DFT (r2SCAN) run on monoclinic AgPdZr₂F₁₁ in C2/m finished: volume = 15.5 Å³/atom; vs lab value: volume 15.31 Å³/atom (diffraction)
r2SCAN+rVV10 run on Mo₀.₂₃₈Pt₀.₇₆₂S₂ in P3̄m1, statistically disordered mixed crystal finished: volume = 19.1 Å³/atom